DFT results

PBE+D3(BJ) gives BrMoP [#186] a softest optical mode frequency at q = 0 (negative if unstable) of 40.99 1/cm.

EAM (force field) predicts that Ni3Al4 [C2/m] has a volume of 13.9 A^3/atom.

DFT-r2SCAN gives the (010) surface plane of ordered Mg0.25Zn0.75O [#8] (8.1 Å film) an ionization potential (IP) of 5.96 eV.

DFT-PBEsol predicts that C5GePbSi3 [#160] has an enthalpy of mixing ΔH_mix from the R3m end members PbSi4C5 and PbGe4C5 of 3.242 meV/atom.

DFT-PBEsol predicts that neutral nickel on the copper site in Al3CuNi2 [#65] (24-atom cell, from the pure elements) has an E_f of -0.89 eV.

DFT-PBE predicts that the (010) surface plane of C2PtSi2Sn [#44] (8.1 Å film) has a mean density of states in a window of roughly ±0.2 eV centred on E_F of 0.203 states/eV per atom.

revTPSS gives Si substituting for Al (site 1 of 2) in C14 ZrAl2 [P63/mmc] (1 in 24) a mean density of states in a window of roughly ±0.4 eV centred on E_F of 0.369 states/eV per atom.

DFT-PBEsol gives CoCu3 [#221] a net magnetization of 0.30 μ_B/atom.

HSE06@PBE predicts that a (001) film of Na3PS4 (about 14 Å thick (on the ordered crystal's own axes)) has a calculated VBM–CBM gap of 3.56 eV.

DFT-PBEsol gives SeTi [#194] a mean density of states in a window of roughly ±0.2 eV centred on E_F of 0.577 states/eV per atom and a mean Fermi velocity ⟨v_F⟩ of 2.698 10⁵ m/s.

DFT-PBEsol predicts that LaNb2O8Sc [#8] has a heat of formation of -3.14 eV per atom.

DFT-PBEsol predicts that Sr substituting for La in alpha-ThSi2-type LaSi2 [I41/amd] (1 in 10) has a mean density of states in a window of roughly ±0.4 eV centred on E_F of 0.475 states/eV per atom.

BLYP predicts that the (11-20) surface plane of L11 CuNi [#166] (4.9 Å film) (remark: doubtful: it includes the strain energy of another functional's geometry) has a specific surface energy of 1.72 J/m2.

PET-MAD-S 1.6 (machine-learned potential) predicts that the (11-20) surface plane of C2InSbTi4 [#187] (6.4 Å film) has a specific surface energy of 2.09 J/m2.

DFT-PBE gives the (11-20) surface plane of Al2AsBi [#160] (6.4 Å film) an electron work function of 4.75 eV.

revPBE gives CHf4N3 [#221] a mean density of states in a window of roughly ±0.4 eV centred on E_F of 0.263 states/eV per atom.

DFT (LDA) predicts that the (001) surface plane of Ge2IrNiPd2 [#115] (6.4 Å film) has a mean density of states in a window of roughly ±0.2 eV centred on E_F of 0.705 states/eV per atom.

DFT-PBE gives a selenium substitutional on bromine (5-fold site) in mixed-valence perovskite AuBr3Cs (1 in 18) a calculated largest spacing between adjacent energy levels near the Fermi level of 1.053 eV and a calculated E_LUMO − E_HOMO of 0.000 eV. As measured, undoped AuBr3Cs (I4/mmm) has a band gap of 1.6 eV (optical measurement).

DFT-r2SCAN gives the neutral sulfur vacancy (site 1 of 2) in Cd3SSe2 [#8] (36-atom cell) a mean radial shift ⟨Δr⟩ of the defect's first neighbours (negative if inward) of -0.250 Å and a maximum change in position of a host atom of 0.647 Å.

DFT-r2SCAN predicts that the (11-20) surface of NiCoO2 [R-3m] (4.2 Å film) has an electron work function of 4.66 eV.

DFT-PBE predicts that the (100) surface plane of Ge2HfSi2Ti [#5] (4.3 Å film) has an electron work function of 4.22 eV.

HSE06@PBE gives the (11-20) surface of CuPt-ordered GaAlAs2 [R3m] (6.0 Å film) an ionization potential (IP) of 5.54 eV.

vdW-DF-cx gives marcasite FeTe2 [#58] (remark: doubtful: the gap is so narrow that the bands may be crossed or inverted) a calculated direct gap E_g,dir of 0.678 eV.

DFT-PBEsol gives the (11-20) surface plane of BInP2 [#160] (5.4 Å film) a specific surface energy of 0.21 J/m2.